Simulation summary

SCAN+rVV10 predicts that cubic Cl3FeRb in Pm-3m, #221 (uniaxial strain ∥ [001]: -1.5%) has a largest spin moment on one atom of 3.488 μB. In experiments on unstrained Cl3FeRb (P63/mmc), the ordered moment is 2 μB (for Fe, 1.6 K, neutron powder diffraction).

optB88-vdW gives rhombohedral RuInF<sub>6</sub> in R-3m, no. 166 (remark: not the ground state) a largest spin moment on one atom of 2.003 μB.

HSE06 gives monoclinic AgNiI<sub>4</sub> in C2, no. 5 (strained +3% in shear between [010] and [100]) a largest spin moment on one atom of 1.522 μB.

PBEsol gives cubic potassium hexachlororhenate(IV) (+3% [001] uniaxial strain) (remark: not the ground state) a largest spin moment on one atom of 2.294 μB, an energy relative to the unstrained cell of 1.056 meV/atom and a uniaxial stress, positive in tension of 0.505 GPa. Experiment gives unstrained K2ReCl6 (Fm-3m) an ordered moment of 2.7 μB (for Re, neutron diffraction).

rev-vdW-DF2 predicts that orthorhombic FeWO<sub>4</sub>Cl in Pmmn, no. 59 (ferromagnetic alignment) has a largest spin moment on one atom of 3.901 μB.

r2SCAN gives Cu4As6N12O in I-43m (at 6 GPa) a largest spin moment on one atom of 0.552 μB.

LAK predicts that cubic Pb<sub>2</sub>FeNbO<sub>6</sub> in Fm-3m, no. 225 (remark: not the ground state) has a largest spin moment on one atom of 4.175 μB. Measurements on PbFe0.5Nb0.5O3 (alloy, rhombohedral perovskite, R3) find an ordered moment of 0.8 μB (polycrystal, for Fe, 77 K, neutron diffraction).

MS0 gives triclinic FeS<sub>6</sub>F<sub>2</sub> in P-1, no. 2 (AFM stacking of FM (100) layers) a largest spin moment on one atom of 3.605 μB.